KPH (space group No. 1), +1.5% uniaxial strain along [100] by DFT-r2SCAN (remark: doubtful: this method may have relaxed the cell to another structure than the given one) -> electron effective mass 0.52 electron masses
ZnBi2PbO6 (space group No. 146) by DFT-PBEsol -> electron effective mass 5.64 electron masses
C6H6In2F2O4 (space group No. 2), at 2 GPa by rVV10 -> electron effective mass 0.93 electron masses
RaSnCl6 (space group No. 148) by DFT-HSE06 -> electron effective mass 0.56 electron masses
Ba3ZrTi2O9 (space group No. 164) by DFT-r2SCAN -> electron effective mass 0.66 electron masses
C16H6S6 (space group No. 15), at 1 GPa by HSE06+D3(BJ) -> electron effective mass 2.52 electron masses
manganese sulfide (space group No. 119) by SCAN -> electron effective mass 1.66 electron masses
MgPtO3 (space group No. 182) by r2SCAN+D3(BJ) (remark: doubtful) -> electron effective mass 1.32 electron masses
Hf4SnS9Se (space group No. 156), at 4 GPa by TASK -> electron effective mass 0.54 electron masses
Ti2P2O9 (space group No. 14), -0.8% uniaxial strain along [010] by DFT-HSE06 (remark: doubtful) -> electron effective mass 5.23 electron masses
C7H8Cl2O4 (space group No. 5), at 8 GPa by HSE06+D3 -> electron effective mass 3.67 electron masses
Mg2Pb3S3Se2 (space group No. 44) by LAK -> electron effective mass 0.35 electron masses
C13H16Ru (space group No. 19), at 8 GPa by DFT-r2SCAN -> electron effective mass 3.76 electron masses
SbGaS2Se (space group Cmc21) by PBEsol+D3(BJ) -> electron effective mass 0.48 electron masses
BaSrGe4O6 (space group No. 38) by DFT-PBEsol -> electron effective mass 0.30 electron masses
LuBiC3N6 (space group R3), -1% biaxial strain in the (0001) plane by LAK (remark: doubtful) -> electron effective mass 1.37 electron masses
C10H34N4Rb2O22P4 (space group No. 2) by rVV10 (remark: doubtful) -> electron effective mass 6.71 electron masses
BaMgS2 (space group No. 59) by DFT (LDA) -> electron effective mass 0.46 electron masses
YLiO2 (space group P63/mmc) by DFT (LDA) -> electron effective mass 0.50 electron masses
Rb3NbSe2Te2 (space group No. 42) by PBEsol+D3(BJ) -> electron effective mass 0.92 electron masses
Mg2LaBiO6 (space group No. 146) by HSEsol -> electron effective mass 0.52 electron masses
PtZr2S3Se3 (space group R3) by r2SCAN+D3(BJ) (remark: doubtful) -> electron effective mass 1.13 electron masses
AsOF (space group No. 4), +1% biaxial strain in the (010) plane, other dimensions held by AK13 -> electron effective mass 1.50 electron masses
AgHgPS4 (space group No. 82) by DFT-HSE06 -> electron effective mass 0.27 electron masses
BaSF (space group No. 12) by DFT-r2SCAN -> electron effective mass 1.72 electron masses
Si2CN4 (space group No. 41), -3% biaxial strain in the (010) plane by WC -> electron effective mass 0.90 electron masses
Sr2Te3 (space group No. 2), on the lattice of Sr2Se3 by HISS -> electron effective mass 0.14 electron masses
Cs2MgSnTe4 (space group No. 121) by r2SCAN-L -> electron effective mass 0.57 electron masses
cyclododecasulfur (sulfur), +1.5% biaxial strain in the (001) plane by r2SCAN+D3(BJ) -> electron effective mass 0.94 electron masses
CSe (space group No. 62), at 1 GPa by MS-PBEl -> electron effective mass 1.08 electron masses
hexagonal diamond silicon (space group No. 194), +1.5% shear strain between [0001] and [1-100] by mBJ (remark: doubtful) -> electron effective mass 0.30 electron masses; vs experiment: unstrained Si (Fd-3m): electron mass = 0.26 mₑ (a conductivity mass)
Mg2Cd2ZnTe5 (space group No. 44) by DFT-PBEsol -> electron effective mass 0.11 electron masses